Q: What does r²SCAN give for orthorhombic Zr₂N₂ClBr [Pmm2, orthorhombic]?
A: The theoretical band-gap energy is 2.26 eV.

Q: What does GGA-PBEsol give for trigonal AlCuRh [P3m1, trigonal]?
A: The average DOS within approximately ±0.2 eV of the Fermi level is 0.464 states/eV per atom and the mean Fermi velocity ⟨v_F⟩ is 5.431 10⁵ m/s.

Task: estimate the GGA-PBE result for orthorhombic TiGeO₄ [Pnc2, orthorhombic] (cell parameters taken from SnGeO₄).
Answer: theoretical minimum direct band gap 2.141 eV

Q: What does DFT-LDA give for a 2D slab of GeScSbTe₄?
A: The hole conductivity effective mass (directional harmonic mean) is 0.278 m0.

Task: estimate the GGA-PBEsol result for trigonal Al₂MgCSi [P3m1, trigonal] (at p = 3 GPa).
Answer: average DOS within approximately ±0.2 eV of the Fermi level 0.186 states/eV per atom

Task: estimate the GFN1-xTB (tight binding) result for Si3GeSn2 [Imm2] (+2% biaxial strain in the (001) plane).
Answer: ΔE vs. the undeformed cell 5.231 meV/atom and half-trace of the in-plane stress tensor (compression negative) 1.683 GPa

Task: estimate the PET-OMat-S (machine-learned potential) result for cubic SnNi₄Nb [F4̄3m, cubic].
Answer: Hill shear modulus 47.19 GPa, VRH-averaged elastic modulus E 130.1 GPa, c11 219.5 GPa, c12 156.6 GPa, c44 61.96 GPa and ν_H 0.378

Q: What does r²SCAN give for hexagonal SnGe₃ [P6₃mc, hexagonal] (biaxial ε_∥ = -1%, (0001) plane)?
A: The ΔE vs. the undeformed cell is 2.283 meV/atom and the half-trace of the in-plane stress tensor (compression negative) is -1.495 GPa.

Task: estimate the optB88-vdW result for orthorhombic SnHfO₄ [Cmmm, orthorhombic] (under uniaxial strain of -1.2% in the [100] direction).
Answer: theoretical minimum direct band gap 2.210 eV

Task: estimate the GGA-PBEsol result for ReO3-type WO₃ (biaxial ε_∥ = -3%, (110) plane).
Answer: cell volume per atom 13.3 Å³/atom
When unstrained WO3 (P21/c) is measured, the volume is 13.24 Å³/atom (diffraction).

Task: estimate the PBE+D3(BJ) result for trigonal Ga₄TeSeS₂ [P3m1, trigonal] ((0001) biaxial strain, ε_∥ = +1.6%, ε_⊥ = 0).
Answer: mean distance to the closest neighbouring atom 2.466 Å, shortest bond length from Se to its first coordination sphere 2.501 Å and maximum first-shell bond length around selenium 2.501 Å

Q: What does PBE+U give for orthorhombic VZnK₂O₄ [Cmc2₁, orthorhombic]?
A: The largest on-site spin moment is 0.980 μ_B.